DFT results

rigid-ion Morse (force field) gives rutile stannic oxide (space group P4_2/mnm) (under biaxial strain of -1.5% in the (100) plane) a volume of 11.8 Å³ per atom. As measured, unstrained SnO2 (P42/mnm) has a volume of 11.92 Å³/atom (diffraction).

HSE predicts that Ag7Pb (space group Fm-3m) has a volume of 19.0 Å³ per atom.

MACE-MPA-0 (machine-learned potential) gives Ti5WMn4 (space group P4/mmm) a volume of 13.8 Å³ per atom.

GGA-PBEsol predicts that Ba2Cu2AsSbF2 (space group P4mm) (under biaxial strain of -1.2% in the (001) plane) has a volume of 21.0 Å³ per atom.

BEEF-vdW predicts that Hg5Se4Te (space group P3m1) (-1.5% uniaxial strain along [0001]) has a volume of 33.1 Å³ per atom.

GGA-PBEsol gives Mg2ScPd9 (space group R-3m) (under 8 GPa) a volume of 15.8 Å³ per atom.

GGA-PBEsol gives Ba3Ni2O5 (space group Cmmm) a volume of 15.6 Å³ per atom.

BEEF-vdW predicts that Sr3Ga2Cu2O5Se2 (space group I4/mmm) (-0.5% uniaxial strain parallel to [100]) has a volume of 15.7 Å³ per atom.

HSE gives VNb (space group Pmm2) (remark: doubtful: it relaxed to a cell whose proportions differ from the given one's by over 8%) a volume of 15.5 Å³ per atom.

SevenNet-0 (machine-learned potential) gives HgMnSeTe (space group P3m1) a volume of 31.1 Å³ per atom.

r²SCAN gives RuPb2 (space group P4/mmm) a volume of 23.9 Å³ per atom.

r²SCAN gives Ba3Fe2GeO9 (space group P-3m1) a volume of 12.2 Å³ per atom.